BaLa₂Pt in R-3m
functional: PET-OMat-S (machine-learned potential)
average volume per atom: 42.0 Å³/atom

ordered ScLiTe₁.₇₅Se₀.₂₅ in R3m
functional: DFT-PBEsol
average volume per atom: 25.3 Å³/atom

Ca₃Ga₃Si₂SbO₁₄ in P321, (0001) plane strained biaxially by -1.5%
functional: DFT-HSE06
average volume per atom: 12.2 Å³/atom

cubic Laves phase NbCo₂
functional: DFT (LDA)
average volume per atom: 11.9 Å³/atom
experimental value: volume = 12.95 Å³/atom (diffraction)